| Formula | Space group | System | experimental value | Theory | Remark | Result |
|---|---|---|---|---|---|---|
| rock-salt AgCl | - | -3% biaxial strain in the (110) plane | unstrained AgCl (Fm-3m): smallest direct gap 5.1 eV (roughly, at an unstated temperature, from the absorption edge) | GGA-PBEsol | - | calculated lowest direct bandgap 2.972 eV |
| alpha-Li2O | - | - | - | PBE+D3(BJ) | - | effective mass of electrons 0.51 m0 |
| Fe2BiLaO6 | R32, #155 | at 7.5 GPa | - | SCAN | - | magnetic moment 0.79 μB per atom |
| Pb3Si5 | Pmm2 | - | - | r2SCAN meta-GGA | - | a-axis length 4.059 Å; lattice parameter b 4.242 Å; lattice constant c 12.48 Å; ρ 5.890 g/cm^3; mean distance to the closest neighbouring atom 2.503 Å; distance from silicon to the closest atom in its first coordination shell 2.397 Å |
| Cu2Ni | I4/mmm, #139 | - | - | GGA-PBEsol | - | formation energy per atom 0.02 eV per atom |
| CoSr3Sb2O9 | Immm, #71 | - | - | PBE+U | - | a-axis length 5.698 Å; lattice parameter b 8.181 Å; lattice constant c 17.12 Å |
| TiSiCO6 | P2 | - | - | SevenNet-0+D3(BJ) (machine-learned potential) | - | softest optical mode frequency at q = 0 (negative if unstable) -114.1 cm⁻¹ |
| ScSbSe2Te | R3m, #160 | - | - | PBE+D3(BJ) | - | a-axis length 3.984 Å; lattice constant c 28.62 Å; ρ 5.728 g/cm^3; mean distance to the closest neighbouring atom 2.791 Å |
| Ni3CoFe2B6 | Amm2, #38 | - | - | SevenNet-l3i5 (machine-learned potential) | - | V/N 8.1 Å3/atom |
| Ti2ZrHf2N5 | Imm2, #44 | +1.6% biaxial strain in the (100) plane, other dimensions held | - | DFT-LDA | - | density of states within about 0.2 eV of the Fermi energy 0.378 states/eV per atom; ΔE vs. the undeformed cell 11.74 meV per atom; average in-plane stress (σxx + σyy)/2 (tensile > 0) 10.64 GPa |
| AgCu2Al | R3m | at 3 GPa | - | GGA-PBEsol | - | V/N 13.2 Å3/atom |
| Hf2SnSrO6 | P4/mmm, #123 | - | - | SevenNet-l3i5 (machine-learned potential) | without LO-TO splitting | top zone-centre optical mode 729 cm⁻¹ |
| Al6TaNb | C2/m, #12 | +2% biaxial strain in the (001) plane, other dimensions held | - | PET-OMat-S (machine-learned potential) | - | ΔE vs. the undeformed cell 11.72 meV per atom; average in-plane stress (σxx + σyy)/2 (tensile > 0) 5.573 GPa |
| TaScC2 | Imma, #74 | - | - | r2SCAN meta-GGA | - | density of states within about 0.4 eV of the Fermi energy 0.151 states/eV per atom |
| HfZr3S2Se6 | Pm | +3% uniaxial strain along [010] | - | GFN1-xTB (tight binding) | doubtful: it relaxed to a cell whose proportions differ from the given one's by over 8% | V/N 24.3 Å3/atom |
| NiRu | P4/mmm | - | - | GGA-PBE | - | formation energy per atom 0.15 eV per atom |
| Cu3V2Sb4 | P63/mmc | -2.25% uniaxial strain along [1-100] | - | SevenNet-0 (machine-learned potential) | - | ΔE vs. the undeformed cell 2.860 meV per atom; uniaxial normal stress (compression negative) -2.175 GPa |
| Sn3Na | Pm-3m, #221 | on the lattice of NaPb3 | - | GGA-PBEsol | - | bulk modulus B 26 GPa |
| Ga3In5S8 | C2, #5 | - | - | AM05 | - | V/N 23.8 Å3/atom |
| B2PN | P-4m2 | - | - | GGA-PBE | - | V/N 8.8 Å3/atom |
| In5P4As | I-4m2 | -1.5% biaxial strain in the (001) plane | - | GGA-PBE | - | ε⊥ (normal to the (001) plane) 1.565 % |
| rock-salt ScS | Fm-3m | - | a = 5.172 Å (300 K, powder X-ray diffraction), density 3.59 g/cm³ (pycnometry) | GGA-PBE | - | a-axis length 5.222 Å; ρ 3.593 g/cm^3; mean distance to the closest neighbouring atom 2.611 Å |
| CTiO4 | F-43m, #216 | - | - | r2SCAN meta-GGA | - | effective mass of electrons 2.63 m0 |
| Bi2Mg2Ca | P-3m1, #164 | - | volume 29.57 Å³/atom (173 K, diffraction) | GGA-PBEsol | - | V/N 29.5 Å3/atom |